Calculations on Ti6Mn3Tl2In [Cmmm, No. 65] with rSCAN (remark: doubtful: it includes the strain energy of another functional's geometry) yield a heat of formation of -0.09 eV per atom.
Calculations on Nb5WSn2 [P-4m2, No. 115] with DFT-r2SCAN yield a crystal density of 10.08 g/cm3, an average nearest-neighbour interatomic distance of 2.691 Å, an a-axis length of 5.247 Å, a c lattice constant of 5.303 Å and a mean W-site bond distance (CN = 14) of 3.050 Å.
Calculations on Rb2HgSe2 [I4/mmm, No. 139] with PET-OMat-S (machine-learned potential) yield a volume per atom of 44.2 Å^3/atom.
Calculations on Bi2Se3 [P21/m, No. 11] (-4.5% biaxial strain in the (100) plane, other dimensions held) with DFT-r2SCAN (remark: without LO-TO splitting) yield a top zone-centre optical mode of 191 cm⁻¹. Experimentally, unstrained Bi2Se3 (rhombohedral alpha, R-3m) has a highest zone-centre phonon of 172 cm⁻¹ (single crystal, Raman spectroscopy).
With rigid-ion Morse (force field), we obtain for ZrSiO4 [I41/amd] a volume per atom of 10.9 Å^3/atom. In experiments on it, the volume is 10.91 Å³/atom (diffraction).
With DFT (LDA), we obtain for Ag3Al [I4/mmm, No. 139] a density of electronic states g(E) within roughly 0.2 eV on either side of the Fermi level of 0.309 states/eV per atom and an average v_F of 10.98 10⁵ m/s.
Calculations on RbAlSe2 [R-3m, No. 166] with AM05 yield a computed electronic band gap of 1.78 eV.
Calculations on B20 MnSi [P213] with DFT-HSE06 yield a magnetization M of 1.30 μ_B/atom. Measurements on it find a saturation moment per atom of 0.2 μB (B20, spontaneous moment per Mn; helimagnetic in zero field).
Calculations on ordered Ta0.625Nb0.375 [P4/mmm, No. 123] with PET-OMAD-S (machine-learned potential) yield a Voigt–Reuss–Hill shear modulus of 21.20 GPa, a VRH Young's modulus of 60.98 GPa, an elastic stiffness coefficient c11 of 192.6 GPa, an elastic stiffness coefficient c12 of 148.9 GPa, an elastic stiffness coefficient c13 of 149.0 GPa and an elastic stiffness coefficient c33 of 194.4 GPa.
With DFT-r2SCAN, we obtain for Zn3Zr2TiN6 [C2/m, No. 12] (remark: doubtful: two programs disagree under PBEsol) an average nearest-neighbour interatomic distance of 2.028 Å.
Calculations on Ca2AgO6I [R3, No. 146] with DFT (LDA) (remark: doubtful: it includes the strain energy of another functional's geometry) yield a heat of formation of -1.89 eV per atom.
With DFT-HSE06, we obtain for RbICl2 [P63/mmc, No. 194] a heat of formation of -1.20 eV per atom. Experiment gives RbICl2 (Pnma) a formation enthalpy of -491.3 kJ/mol (powder, reaction calorimetry with aqueous silver nitrate).
With MACE-MPA-0 (machine-learned potential), we obtain for LaCo3Pd2 [Cmmm, No. 65] (-2% uniaxial strain along [010]) (remark: without LO-TO splitting) a top zone-centre optical mode of 236 cm⁻¹.
With TASK, we obtain for Ge2SeTe [R3m] (+2% biaxial strain in the (0001) plane) a computed electronic band gap of 0.90 eV.
Calculations on LaSe2 [C2/m, No. 12] with DFT (LDA) yield a heat of formation of -1.69 eV per atom.
Calculations on LaYRu2Co2B4 [C222, No. 21] (+1.5% uniaxial strain along [100]) with CHGNet 0.3.0 (machine-learned potential) yield an E_strain of 0.926 meV atom⁻¹ and a uniaxial normal stress (compression negative) of 1.335 GPa.
Calculations on MgIn2SiO6 [R-3, No. 148] with DFT-PBEsol yield an elastic stiffness coefficient c33 of 270.4 GPa, an elastic stiffness coefficient c44 of 79.45 GPa, an ω_max(Γ) of the simulation cell of 720.2 cm⁻¹, a Poisson's ratio (Voigt–Reuss–Hill average) of 0.248, a polycrystalline longitudinal sound velocity of 6.725 km/s and a polycrystalline transverse sound velocity of 3.894 km/s.
Calculations on SnReS4 [Cm, No. 8] with optB88-vdW yield a heat of formation of -0.35 eV per atom.
Calculations on ordered CdS0.25Se0.75 [Pm, No. 6] (+0.8% biaxial strain in the (001) plane) with Stillinger-Weber (force field) yield a volume per atom of 27.2 Å^3/atom.
Calculations on LaCu4 [I4/mmm, No. 139] with DFT-PBEsol yield a computed electronic band gap of 0.00 eV.
With PET-OMAD-S (machine-learned potential), we obtain for In2Ga2N3As [Pmm2, No. 25] (+3.6% biaxial strain in the (010) plane) (remark: without LO-TO splitting) a top zone-centre optical mode of 534 cm⁻¹.
With r2SCAN-L, we obtain for fluorite-type AuIn2 (+0.5% biaxial strain in the (110) plane) a density of electronic states g(E) within roughly 0.2 eV on either side of the Fermi level of 0.355 states/eV per atom, an average v_F of 11.58 10⁵ m/s, an E_strain of -1.560 meV atom⁻¹ and a mean biaxial stress (tension positive) of 0.296 GPa.
With WC, we obtain for BaPdTe2 [I-4m2, No. 119] a volume per atom of 29.9 Å^3/atom.
With DFT-r2SCAN, we obtain for BaHgAsH [P4/nmm, No. 129] (-1.5% biaxial strain in the (001) plane, other dimensions held) a lowest zone-center optical phonon frequency (negative if imaginary) of 11.44 cm⁻¹.
With PBEsol+D3(BJ)-ATM, we obtain for LiTaIrAl [F-43m] a volume per atom of 13.9 Å^3/atom.
With DFT-r2SCAN, we obtain for ScAlBi2O6 [Cm, No. 8] an orientationally averaged effective hole mass (harmonic average) of 3.036 m_e and an ω_max(Γ) of the simulation cell of 598.5 cm⁻¹.
Calculations on Mn2SnNi9 [P-3m1, No. 164] with DFT-PBEsol yield a density of electronic states g(E) within roughly 0.4 eV on either side of the Fermi level of 1.053 states/eV per atom, a spin polarization near E_F of 7.28 %, a Voigt–Reuss–Hill shear modulus of 92.51 GPa, a VRH Young's modulus of 240.2 GPa, an elastic stiffness coefficient c11 of 346.3 GPa and an elastic stiffness coefficient c12 of 138.2 GPa.
With vdW-DF-cx, we obtain for IrGe2 [Pnnm, No. 58] a density of electronic states g(E) within roughly 0.4 eV on either side of the Fermi level of 0.414 states/eV per atom.
Calculations on Ni2CuGa [I-4m2] with DFT-r2SCAN yield a volume per atom of 11.4 Å^3/atom.
With PET-OMat-S (machine-learned potential), we obtain for LaAgAl6 [P4/mmm] a volume per atom of 20.5 Å^3/atom.
With DFT-r2SCAN, we obtain for Li2MgGeS2Se2 [C2, No. 5] a volume per atom of 22.2 Å^3/atom.
With DFT-HSE06, we obtain for Mg2PbGeAs4 [I-4, No. 82] a lowest zone-center optical phonon frequency (negative if imaginary) of 61.12 cm⁻¹.